Simulation summary

crystal; space group; case; expt.; theory; work function Φ [eV]
tungsten; -; (111) facet, 7.3 Å thick film; work function 4.6 eV ((111) face, clean substrate before CO adsorption); DFT-PBE; 3.85
SrPdZnSi2; I-4m2, #119; (100) facet, 6.4 Å thick film; -; DFT (LDA); 4.06
PtCuAl3; P3m1, #156; (11-20) facet, 4.2 Å thick film; -; DFT (LDA); 4.62
gold; Im-3m, #229; (001) facet, 14.9 Å thick film; Au (fcc, Fm-3m): work function 5.47 eV (single crystal, (001) face); revPBE; 4.76
PtTe2; P-3m1; (10-10) surface, 7.0 Å film; PtTe2 (1T, P-3m1): work function 4.65 eV (single crystal, (001) face, ultraviolet photoelectron spectroscopy); DFT-PBEsol; 4.87
hcp nickel; P6_3/mmc, #194; (0001) facet, 8.0 Å thick film; Ni (phase not stated): work function 5.15 eV (thermionic); DFT (LDA); 5.53
ordered TaGe0.5Si1.5; Amm2, #38; (010) facet, 4.6 Å thick film; -; DFT-PBEsol; 4.44
Ta3GeSi5; C2; (001) surface, 19.9 Å film; -; DFT-r2SCAN; 4.29